Calculated properties

## hexagonal As2 Cs2 Cu1 K3 in P6<sub>3</sub>/mmc
r2SCAN+rVV10 results
theoretical least direct gap: 0.61 eV

## tetragonal SiS2 in I-42d
GW (G0W0@r2SCAN) results
theoretical least direct gap: 4.99 eV
quasiparticle weight at valence top: 0.77
quasiparticle weight at conduction bottom: 0.81

## Y6NpO12 in R-3
hybrid DFT (HSE06) results
theoretical least direct gap: 3.92 eV

## tetragonal N2 Sr1 Ti1 in P4/nmm
hybrid DFT (HSE06) results
theoretical least direct gap: 1.96 eV
theoretical band gap with spin-orbit coupling: 1.94 eV
experiment: band gap = 1.63 eV (polycrystal, optical absorption edge)

## monoclinic Ge1 Li4 O6 Pt1 in C2
hybrid DFT (HSE06) results
theoretical least direct gap: 4.48 eV
theoretical band gap with spin-orbit coupling: 4.34 eV
theoretical least direct gap with spin-orbit coupling: 4.45 eV

## monoclinic C<sub>3</sub>H<sub>3</sub>CsN<sub>2</sub>O<sub>3</sub>S in P2<sub>1</sub>/c
hybrid DFT (HSE06) results
theoretical least direct gap: 5.94 eV
theoretical band gap with spin-orbit coupling: 5.91 eV

## orthorhombic Po4 Ra3 Sr1 in Cmmm
hybrid DFT (HSE06) results
theoretical least direct gap: 2.17 eV
theoretical band gap with spin-orbit coupling: 1.36 eV
theoretical least direct gap with spin-orbit coupling: 1.36 eV

## triclinic C<sub>12</sub>H<sub>22</sub>O<sub>6</sub>Zn in P-1
hybrid DFT (HSE06) results
theoretical least direct gap: 4.35 eV
theoretical band gap with spin-orbit coupling: 4.26 eV

## trigonal Cs2 F6 U1 in P-3m1
hybrid DFT (HSE06) results
theoretical least direct gap: 3.58 eV

## Ba3SbBO3 in P63/mmc
GW (G0W0@r2SCAN) results
theoretical least direct gap: 3.02 eV
quasiparticle weight at valence top: 0.78
quasiparticle weight at conduction bottom: 0.80
theoretical band gap with spin-orbit coupling: 2.95 eV
theoretical least direct gap with spin-orbit coupling: 2.95 eV

## rhombohedral Cl6 Li1 Na2 Pu1 in R3
hybrid DFT (HSE06) results
theoretical least direct gap: 3.71 eV

## Mn4(PO4)3 in Cc
hybrid DFT (HSE06) results
theoretical least direct gap: 1.81 eV